Simulation summary

Task: estimate the r²SCAN result for LuPo (Fm-3m).
Answer: lattice constant a 6.212 Å
In the lab, it shows a = 6.159 Å (X-ray diffraction).

Q: What does r²SCAN give for cubic In1 Pd7 (Fm-3m, No. 225)?
A: The lattice constant a is 7.901 Å.

Task: estimate the r²SCAN result for cubic Al1 Ti7 (Fm-3m, No. 225).
Answer: lattice constant a 8.165 Å

Task: estimate the GGA-PBEsol result for a (100)-oriented film of Al2 Ga1 Ti3 (t_film ≈ 8 Å, surface ∥ parent {112}_tet).
Answer: lattice constant a 3.932 Å, lattice constant b 5.619 Å, mean distance to the nearest neighbour 2.748 Å and height between the outermost atoms 7.120 Å

Q: What does HSE give for monoclinic Os1 Sb1 Te1 (P2_1/c, No. 14)?
A: The lattice constant a is 6.606 Å, the lattice constant b is 6.524 Å, the lattice constant c is 6.677 Å, the density is 11.08 g/cm³, the mean distance to the nearest neighbour is 2.616 Å and the β of the conventional cell is 113.7 °.
Experiment gives Os1 Sb1 Te1 (P21/c) a density of 10.96 g/cm³ (arsenopyrite type, 298 K, X-ray density).

Task: estimate the r²SCAN result for monoclinic In2 Mg3 O8 Sn1 (Cm, No. 8).
Answer: lattice constant a 17.32 Å, lattice constant b 3.407 Å and lattice constant c 5.888 Å

Task: estimate the r²SCAN result for a substitutional Si impurity at the B site (Si_B) (site 2 of 2) in rhombohedral As5 B2 Ga2 In1 (R3m, No. 160) (1-in-8 replacement).
Answer: lattice constant a 3.869 Å, lattice constant c 47.71 Å, mean distance from the doped site to its 4 nearest neighbours 2.467 Å and change in volume per atom 2.324 %

Q: What does r²SCAN+rVV10 give for Cd substituting for Sb (site 3 of 3) in BiSb3Se6 (Cm) (1 in 9)?
A: The lattice constant a is 6.992 Å, the lattice constant b is 4.052 Å, the lattice constant c is 19.36 Å, the mean distance from the doped site to its 6 nearest neighbours is 2.876 Å and the change in volume per atom is -1.667 %.